DFT results

vdW-DF3-opt2 predicts that Ge1 O4 Sr2 (No. 139) has a calculated minimum vertical band gap of 3.231 eV.

HSE06 hybrid DFT gives F2 Ni1 O2 (No. 2) a calculated minimum vertical band gap of 2.208 eV.

HSE06 hybrid DFT gives 3R-AgGaO2 (+1.5% strain applied along the [1-100] axis) a calculated minimum vertical band gap of 3.464 eV. Experiment gives unstrained AgGaO2 (Pna21) a band gap of 2.19 eV (powder).

HSE06 hybrid DFT gives Al2 As6 B1 Ga3 (No. 156) a calculated minimum vertical band gap of 0.688 eV.

vdW-DF-cx predicts that Mg2Ge4S3Se3 (Cm) has a calculated minimum vertical band gap of 0.694 eV.

HSE06 hybrid DFT predicts that Al1 Lu1 O8 Ta2 (No. 65) (constrained to the ScAlTa2O8 lattice) has a calculated minimum vertical band gap of 4.047 eV.

evGW0@r2SCAN gives wurtzite BeTe (P63mc) (+1.5% biaxial strain in the (11-20) plane) a calculated minimum vertical band gap of 3.988 eV. In the lab, unstrained BeTe (zinc blende, F-43m) shows a smallest direct gap of 4.1 eV (300 K, optical reflection).

HSE06 hybrid DFT gives O8 Si1 Sr6 (No. 225) a calculated minimum vertical band gap of 3.202 eV.